Computed values

We ran DFT (PBEsol) on Mg2 O8 P2 Sr1 (space group R-3, rhombohedral) (remark: without LO-TO splitting) and found that its highest phonon wavenumber at q = 0 (without LO–TO splitting) is 1160 1/cm.

We ran DFT (PBEsol) on Cs2 Ge1 P2 (space group Ibam, orthorhombic) (-3.6% (100) biaxial strain) (remark: without LO-TO splitting) and found that its highest phonon wavenumber at q = 0 (without LO–TO splitting) is 370 1/cm.

When MoRu3Al2 (space group P4/mmm) is calculated with AM05 (remark: without LO-TO splitting), the highest phonon wavenumber at q = 0 (without LO–TO splitting) is 360 1/cm.

We ran SevenNet-l3i5+D3(BJ) (machine-learned potential) on LuScS2BrCl (space group Pmm2) (remark: without LO-TO splitting) and found that its highest phonon wavenumber at q = 0 (without LO–TO splitting) is 323 1/cm.

We ran HISS on VIr3 (space group Pm-3m) (remark: without LO-TO splitting) and found that its highest phonon wavenumber at q = 0 (without LO–TO splitting) is 206 1/cm.

We ran DFT (r2SCAN) on A-type yttria (remark: without LO-TO splitting) and found that its highest phonon wavenumber at q = 0 (without LO–TO splitting) is 504 1/cm. When Y2O3 (Ia-3) is measured, the highest zone-centre phonon is 592 cm⁻¹ (powder, Raman).

When Ca3 O4 Zn1 (space group Cmmm, orthorhombic) (uniaxial strain ε = -0.8% along [001]) is calculated with DFT (r2SCAN) (remark: without LO-TO splitting), the highest phonon wavenumber at q = 0 (without LO–TO splitting) is 530 1/cm.

When Cl1 K1 O2 (space group Cmcm, orthorhombic) is calculated with DFT (PBEsol) (remark: without LO-TO splitting), the highest phonon wavenumber at q = 0 (without LO–TO splitting) is 819 1/cm.

When Ta2WCu (space group Fm-3m) is calculated with hybrid DFT (HSE06) (remark: without LO-TO splitting), the highest phonon wavenumber at q = 0 (without LO–TO splitting) is 186 1/cm.

We ran DFT (PBEsol) on Heusler TiCo2Ge (+2% (110) biaxial strain) (remark: without LO-TO splitting) and found that its highest phonon wavenumber at q = 0 (without LO–TO splitting) is 256 1/cm.

We ran DFT (PBEsol) on Ge2 Hf1 V1 (space group Imm2, orthorhombic) (remark: without LO-TO splitting) and found that its highest phonon wavenumber at q = 0 (without LO–TO splitting) is 311 1/cm.

We ran PET-OMat-S+D3(BJ) (machine-learned potential) on Mg1 S5 Se3 Zn7 (space group P3m1, trigonal) (remark: without LO-TO splitting) and found that its highest phonon wavenumber at q = 0 (without LO–TO splitting) is 395 1/cm.